| compound | symmetry | case | experiment | functional | remark | computed E_gap [eV] |
|---|---|---|---|---|---|---|
| In₆NPAs₄ | Pm | - | - | HSE03 | - | 0.0 |
| Cd₃PbTe₄ | Pm-3m | at the lattice parameters of Hg₃PbTe₄ | - | optB88-vdW | - | 0.0 |
| VFeNi₂ | P4/mmm | - | - | DFT-LDA | doubtful | 0.0 |
| SnTe (tin monotelluride) | P6₃/mmc | NiAs-type starting geometry | SnTe (rock-salt, Fm-3m): band gap 0.3 eV (0 K, direct) | HSE06 hybrid DFT | - | 0.0 |
| C6Al2Cl10N2S4 | P-1 | at 1.5 GPa | - | r²SCAN+D3(BJ) | - | 0.9 |
| Ag2TlSe2 | I4/mmm | on the lattice of Cu2TlSe2 | - | r2SCAN meta-GGA | - | 0.0 |
| Cs₄CdZnGe₂ | C2/m | +3% biaxial strain in (001), no Poisson relaxation | - | HSE06 hybrid DFT | - | 0.7 |
| monoclinic yttrium orthoniobate | - | - | band gap 4.55 eV (monoclinic fergusonite, powder, UV-vis diffuse reflectance) | r2SCAN meta-GGA | - | 4.1 |
| SnCl3Br | Pmn21 | at 2 GPa | - | DD-r²SCANH | - | 5.6 |
| Pb₂Cd₂SnSe₅ | P-1 | P-1-ordered, unlike-pair fraction 60% | - | HSE06 hybrid DFT | - | 0.5 |
| Ta₂MoO₈ | Cmm2 | - | - | SCAN | - | 1.6 |
| BaMgF₄ (barium magnesium tetrafluoride) | Cmcm | +1% [010] uniaxial strain | unstrained BaMgF4 (Cmc21): optical gap 9.5 eV (absorption onset from transmission and excitation spectra) | TM | - | 6.9 |
| Cd5MnPt6 | Immm | - | - | HSE06 hybrid DFT | - | 0.0 |
| B₂PN | I-42d | - | - | PBEsol+D3(BJ) | - | 2.2 |
| NiAs-type barium monoxide | - | - | BaO (rocksalt, Fm-3m): band gap 4.0 eV | DD-r²SCANH | - | 4.5 |
| SrMnPb | P4/nmm | - | - | PBEsol+SOC | not the ground state | 0.0 |